Within revPBE+D3(BJ), a 2D form of GeSSe [P3m1] (1 layer thick) (remark: doubtful) is found to have an E_vac − E_CBM of 5.95 eV.

Within rev-vdW-DF2, TiMoTe4 [Pmn21] is found to have an enthalpy of formation of -0.40 eV/atom.

Within GGA-PBEsol, vanadium on the Nb site in NbSi3C4 [P3m1] (1/4 substitution) is found to have a substitutional energy of -0.35 eV.

L12 Pd3Au(111) (film thickness 6.8 Å) was studied in EAM (force field), where its surface energy per unit area equals 1.35 J m-2.

Within DFT-LDA, AgAlSeS [I212121] is found to have an enthalpy of formation of -0.73 eV/atom.

Neutral interstitial Hf in CaHfO2F2 [R3m] (24 atoms/cell) was studied in TASK (remark: doubtful), where its computed E_LUMO − E_HOMO equals 1.315 eV.

Within PET-OMat-S (machine-learned potential), rock-salt LiBr(001) [Fm-3m] (film thickness 8.1 Å) is found to have a surface energy per unit area of 0.10 J m-2.

Within RPBE, HfSnSe4 [P2/m] (remark: doubtful: it includes the strain energy of another functional's geometry) is found to have an enthalpy of formation of -0.69 eV/atom.

Within r2SCAN meta-GGA, N substituting for O in CuO [P42/mmc] (1 in 16) is found to have a D(E) averaged from about 0.4 eV below to about 0.4 eV above E_F of 0.536 states/eV per atom.

Within PET-OMat-S (machine-learned potential), Hf on the Zr site in ZrCl3 [P63/mcm] (1/6 substitution) (remark: doubtful: it includes the strain energy of another functional's geometry) is found to have a substitutional energy of 0.11 eV.

W2MoSi6(110) [I4/mmm] (film thickness 6.8 Å) was studied in GGA-PBEsol, where its D(E) averaged from about 0.2 eV below to about 0.2 eV above E_F equals 0.654 states/eV per atom.

The (100) surface of In3Ga2Sb5 [C2] (10.1 Å film) was studied in GGA-PBE, where its computed lowest direct band-gap energy E_dir equals 0.814 eV.

Within DFT-LDA, a neutral C vacancy in Hf4Al2CN [P-3m1] (32-atom cell, from the pure elements) (remark: doubtful: it includes the strain energy of another functional's geometry) is found to have an energy of formation of 3.51 eV.

Within WC, MoGeSi [Cmcm] is found to have a D(E) averaged from about 0.4 eV below to about 0.4 eV above E_F of 0.197 states/eV per atom.

BaAlBO3F2 [P-62c] was studied in mBJ, where its computed width of the largest electronic gap close to E_F equals 8.853 eV and its computed E_LUMO − E_HOMO equals 8.853 eV. When BaAlBO3F2 (P-62c) is measured, the optical gap is 7.52 eV (UV absorption edge).

Within PET-OMAD-S (machine-learned potential), cuprite-type Ag2O(111) (film thickness 10.9 Å) is found to have a surface energy per unit area of 0.56 J m-2.

Within HSE06 hybrid DFT, MoTe4Br [P-1] is found to have a computed lowest direct band-gap energy E_dir of 1.247 eV.

Within rev-vdW-DF2, a sheet of SnSb2Te4 [R-3m] (1 layer) is found to have an E_vac − E_CBM of 4.45 eV.

Within GGA-PBEsol, a (100) film of HfO2 (about 7 Å thick) is found to have an a-axis length of 3.570 angstrom, a b-axis length of 5.142 angstrom and a thickness between the outermost atoms of 5.673 angstrom.

TaNbS2Se2 [P-6m2] was studied in DFT-LDA (remark: doubtful), where its D(E) averaged from about 0.4 eV below to about 0.4 eV above E_F equals 0.676 states/eV per atom.

TaWS2Se2 [P3m1] (under -2.4% of biaxial strain in the (0001) plane) was studied in r2SCAN meta-GGA, where its D(E) averaged from about 0.4 eV below to about 0.4 eV above E_F equals 0.343 states/eV per atom.

A neutral vacancy on the Cl sublattice in VOCl [Pmmn] (24-atom supercell at +1.5% (001) epitaxial strain) was studied in rVV10, where its total spin moment m_s of the cell equals 17 μB and its highest spin magnetic moment among all atomic sites equals 1.661 μB.

TiNbAlC(11-20) [P-6m2] (film thickness 4.6 Å) was studied in GGA-PBE (remark: doubtful: it includes the strain energy of another functional's geometry), where its surface energy per unit area equals 2.55 J m-2.

Within GGA-PBE, gamma′-TaCo3(111) (film thickness 6.2 Å) is found to have a D(E) averaged from about 0.2 eV below to about 0.2 eV above E_F of 1.754 states/eV per atom.